Computed values

MgTaN₂ (#141) by r2SCAN+SOC (remark: doubtful: it includes the strain energy of another functional's geometry) → ΔE_f -1.3 eV/atom
half-Heusler TiCoAs (#216) by SCAN → ΔE_f -0.9 eV/atom
Ta₅V (#123) by SOGGA → atomic volume 17 Å³ per atom
Sn2Ge3Se6 (C2) by HSE06 → ΔE_f -0.2 eV/atom
Zr2Al (I4/mcm), +1.5% uniaxial strain along [100] by r²SCAN → c 5.387 Å, crystal density 5.487 g/cc, average nearest-neighbor distance 2.852 Å, d_min(Al–first shell) 2.694 Å, d_max from Al to its first coordination shell 2.937 Å, average transverse strain -0.517 % [experimental value: unstrained Zr2Al (I4/mcm): a = 6.854, c = 5.501 Å (powder, X-ray diffraction); unstrained Zr2Al (phase not stated): density = 5.654 g/cm³ (X-ray density)]
Ca₄N₂ClI (#166) by SevenNet-l3i5 (machine-learned potential) → elastic stiffness c44 23.37 GPa, Poisson's ratio (Voigt–Reuss–Hill average) 0.279, longitudinal sound speed in the polycrystalline material 5.237 km/s, transverse sound velocity v_t of the polycrystalline aggregate 2.898 km/s, Debye temperature (elastic) 346.9 K
FePtNi₁₀ (#12) by PBEsol → mean density of states in a window of roughly ±0.4 eV centred on E_F 1.263 states/eV per atom, degree of spin polarisation around E_F -58.03 %, G_VRH 105.0 GPa, VRH Young's modulus 273.6 GPa, maximum zone-centre phonon frequency ω_max of the modelled cell 298.9 cm^-1, largest on-site spin moment 2.925 μB
Ba₄O₃ (#215), (111)-plane biaxial strain: +1.2% by r2SCAN+D3(BJ) → ΔE vs. the undeformed cell 1.432 meV/atom, mean in-plane stress σ_∥ (positive = tensile) 0.602 GPa
ScZrRuCo (#99) by PBEsol → lowest ω_opt(Γ) (< 0 if imaginary) 119.7 cm^-1
CsScS₂O₈ (#164) by PBEsol → static dielectric constant κ 8
MoPtS₂Se₂ (#187) by rVV10 → ΔE_f -0.2 eV/atom
KNaTa2O6 (Fm-3m) by PBEsol (remark: without LO-TO splitting) → highest phonon wavenumber at q = 0 (without LO–TO splitting) 945 cm^-1
YScV₂O₈ (#119) by HSE06+BSE → E_b^exc of the direct-exciton ground state 0.812 eV, index of refraction at 589 nm (excitons included) 2.232
Mg₃ZnGe₂O₈ (#166) by HLE16 → average ε_∞ 3.054, directionally averaged long-wavelength refractive index 1.748, extraordinary minus ordinary refractive index -0.025
Zr₃Sn (#194) by PBEsol+SOC → mean density of states in a window of roughly ±0.2 eV centred on E_F 0.862 states/eV per atom
Sr₃CaS₂O₂ (#123) by SG4 → transverse sound velocity v_t of the polycrystalline aggregate 3.369 km/s, Debye temperature (elastic) 398.1 K
VWSi2C4 (P3m1) by BLYP → atomic volume 12 Å³ per atom
Zr₄Al (#87) by HSE06 → theoretical E_g 0.0 eV
La3YSb4 (Cmmm) by r²SCAN → lattice constant a 9.159 Å, b-axis length 12.95 Å, c 4.583 Å, crystal density 6.065 g/cc, average nearest-neighbor distance 3.210 Å
Y₃Au₂Ga (#123), ε_[100] = +1.5%, uniaxial by LDA → mean density of states in a window of roughly ±0.2 eV centred on E_F 0.617 states/eV per atom, ΔE vs. the undeformed cell 1.174 meV/atom, σ_uniaxial (tensile > 0) 1.059 GPa
BaScS2F (P4/mmm) by LAK → theoretical E_g 1.9 eV
Zr2TiNi (P4/mmm) by r²SCAN → lattice constant a 3.171 Å, c 7.216 Å, crystal density 6.613 g/cc, average nearest-neighbor distance 2.827 Å
SrCa₂Ni₃Si₆ (#12) by r2SCAN+rVV10 → atomic volume 18 Å³ per atom
Mg5NiO6 (C2/m) by HISS → net magnetization 0.2 μB/atom
W₃Ir₅ (#38) by HSE06 → atomic volume 14 Å³ per atom
Sn₄CdSeTe₄ (#160) by SevenNet-0 (machine-learned potential) → atomic volume 31 Å³ per atom
Y₃AlN (#221), (111)-plane biaxial strain: +1.6% by LDA → atomic volume 21 Å³ per atom
BeHg₄Se₅ (#82) by PBEsol → G_VRH 18.64 GPa, VRH Young's modulus 50.31 GPa, elastic stiffness c11 74.77 GPa, elastic stiffness c12 42.26 GPa, elastic stiffness c13 48.66 GPa, elastic stiffness c33 71.89 GPa
Ga5Sn (Cmmm) by LDA → theoretical E_g 0.0 eV
Cd3HgSeTe3 (R3m) by LDA → atomic volume 32 Å³ per atom
MgPbSn4S6 (P2/m) by r²SCAN → atomic volume 24 Å³ per atom
Ta₂Nb₂CN (#156), (11-20)-plane biaxial strain: +1% by HSE06 → theoretical E_g 0.0 eV